First-principles data

tetragonal BLiO<sub>4</sub>Si (#82) by r²SCAN -> V/N 9.4 Å³/atom; vs lab value: volume 9.29 Å³/atom (diffraction)
orthorhombic Ni<sub>5</sub>Pt (#47) by r²SCAN -> magnetic moment 0.70 μ_B/atom
HfVN2 (P4/mmm), -3.6% uniaxial strain along [100], other dimensions held by GGA-PBE (remark: not the ground state; doubtful) -> energy relative to the unstrained structure 21.59 meV per atom
trigonal Hf2SSeTe2 (P3m1, #156), P3m1 order with 20% unlike pairs by PBE+D3(BJ) -> density of electronic states g(E) within roughly 0.4 eV on either side of the Fermi level 0.221 states/eV per atom
orthorhombic Cl<sub>4</sub>CoLi<sub>2</sub> (#65), +1.5% uniaxial strain parallel to [010] by GGA-PBE (remark: doubtful: the cells may differ in a second way, such as a distortion that only some of them made, so their differences needn't come from the stated change) -> calculated band-gap energy 0.00 eV
W2S3Se, sheet, +1% biaxial strain in its plane by GGA-PBE (remark: doubtful) -> ionization potential 5.75 eV
Bi2TiAlO6 (P4/mmm) by MACE-MPA-0 (machine-learned potential) -> bulk elastic modulus 159 GPa
Bi<sub>2</sub>GeTe<sub>4</sub>, 2D sheet by HSEsol -> calculated minimum direct band gap 1.547 eV
rhombohedral FLuS (#166) by GGA-PBEsol -> a 3.890 Å, lattice parameter c 24.70 Å, crystal density 6.957 g/cm^3, mean NN distance 2.470 Å; vs lab value: a = 3.975, c = 24.629 Å (diffraction); FLuS (hexagonal β, P63/mmc): density 6.73 g/cm³ (X-ray density)
β-quartz O<sub>2</sub>Si, -2.4% (0001) biaxial strain by GGA-PBE -> calculated band-gap energy 5.63 eV; vs lab value: unstrained O2Si (amorphous, fused silica): band gap 9.0 eV (298 K)
TaMoN (P3m1) by GGA-PBE -> in-plane ρ<sub>0</sub> × λ (⊥ c) 7.346 10⁻¹⁶ Ω m², (ρλ)_c 6.040 10⁻¹⁶ Ω m²
Cd2Hg3Se3Te2 (R3m) by MACE-MPA-0 (machine-learned potential) (remark: without LO-TO splitting) -> top zone-centre optical mode 164 cm-1
rhombohedral MnS (#166), -3.6% (0001) biaxial strain by GGA-PBEsol -> calculated band-gap energy 0.00 eV
cristobalite-type GeO<sub>2</sub> (#92), -2.4% (001) biaxial strain by GGA-PBE -> energy relative to the unstrained structure 2.904 meV per atom, mean biaxial stress (tension positive) -1.053 GPa
monoclinic Ge<sub>2</sub>Se<sub>3</sub>Sn<sub>2</sub>Te (#6), strained +1.12% in shear between [010] and [001] by rev-vdW-DF2 -> energy relative to the unstrained structure 0.150 meV per atom, shear stress τ 0.160 GPa
orthorhombic Hf<sub>2</sub>KO<sub>6</sub>Sc (#38) by GGA-PBEsol -> calculated band-gap energy 3.45 eV
orthorhombic Ag<sub>2</sub>Mg (#63) by EAM (force field) -> V/N 18.7 Å³/atom
trigonal Cd<sub>2</sub>MgSSe<sub>2</sub> (#164) by PET-OMat-S (machine-learned potential) -> bulk elastic modulus 66 GPa
tetragonal BaO<sub>6</sub>SrZr<sub>2</sub> (#123) by GGA-PBE -> V/N 14.8 Å³/atom
hexagonal Mo<sub>3</sub>O<sub>8</sub>W (#187) by r²SCAN+rVV10 -> calculated minimum direct band gap 1.465 eV
trigonal P<sub>2</sub>PbSi (#156) by PBE+D3 (remark: doubtful: the gap is so narrow that the bands may be inverted) -> hole effective mass m<sub>h</sub>* harmonically averaged over directions 0.449 m₀
orthorhombic Mg<sub>4</sub>MnPt (#21) by GGA-PBE -> highest spin magnetic moment among all atomic sites 3.520 μ_B
hexagonal Na<sub>6</sub>SiTe (#187) by WC -> density of electronic states g(E) within roughly 0.2 eV on either side of the Fermi level 0.224 states/eV per atom
cubic NNb (#225) by GGA-PBE -> V/N 10.8 Å³/atom; vs lab value: volume 10.52 Å³/atom (diffraction)